Computed values

Formula; Symmetry; System; experimental value; Theory; Remark; Result
Ru5Ti; No. 65; -; -; HSE03; -; calculated band gap 0.0 eV
Al2InNAs2; No. 156; -1% biaxial strain in the (0001) plane; -; DFT-PBEsol; -; volume 20 Å³ per atom
In3Al3P5Bi; No. 8; -; -; PET-OMAD-S+D3(BJ) (machine-learned potential); -; energy of formation -0.2 eV per atom
Ta2GaB; Cm; -; -; DFT-r2SCAN; -; "lattice constant a 5.480 Å; lattice constant b 3.162 Å; lattice constant c 7.103 Å; density 12.35 g/cm³; mean distance to the nearest neighbour 2.369 Å; mean distance from Ta to its 3 nearest neighbours 2.219 Å"
Ga2AsSb; I-42d; -; -; DFT-HSE06; -; energy of formation -0.3 eV per atom
CsHBrI; No. 6; -; -; DFT (LDA); -; "lowest optical phonon at the zone centre (negative if imaginary) 27.65 cm⁻¹; mean electronic relative permittivity 3.226; long-wavelength refractive index (mean over directions) 1.796"
Ga6PN3Sb2; No. 8; -; -; r2SCAN+SOC; doubtful: it includes the strain energy of another functional's geometry; energy of formation -0.1 eV per atom
rock-salt ScS; -; -; volume 17.23 Å³/atom (diffraction); HSEsol; -; volume 17 Å³ per atom
Sc6Sn2C; Fm-3m; -; -; DFT-PBEsol; -; "lowest optical phonon at the zone centre (negative if imaginary) 104.2 cm⁻¹; electron-phonon coupling constant λ 0.310; electrons' mean free path at 300 K 3.747 nm"
GaMnGe; No. 129; -; -; DFT-r2SCAN; -; volume 16 Å³ per atom
Au2Ti; No. 129; -; -; HISS; -; density of states within about 0.2 eV of the Fermi level 0.397 states/eV per atom
Cu2MgSbS4; No. 121; -; -; DFT-HSE06; -; volume 22 Å³ per atom
ordered Sn0.5Ge0.5; No. 156; at 1.5 GPa; -; DFT-r2SCAN; -; density of states within about 0.2 eV of the Fermi level 0.118 states/eV per atom
ordered Si0.5Ge0.5S1.5Se0.5; No. 1; -; -; BEEF-vdW; -; volume 30 Å³ per atom
AlCoIrTi; No. 216; at 4 GPa; -; MS-PBEl; -; net moment 0.2 μB per atom
ordered Sc0.25In0.25Al0.5N; No. 12; -1% biaxial strain in the (001) plane; -; DFT-r2SCAN; -; "lattice constant a 10.11 Å; lattice constant b 3.033 Å; lattice constant c 5.291 Å; density 5.594 g/cm³; mean distance to the nearest neighbour 2.104 Å; shortest distance from Al to its first shell of neighbours 2.051 Å"